Computed values

Formula	Space group	Method	Volume [Å³/atom]	expt.
Mo	Im3̄m, no. 229	r2SCAN meta-GGA	16	volume 15.58 Å³/atom (diffraction)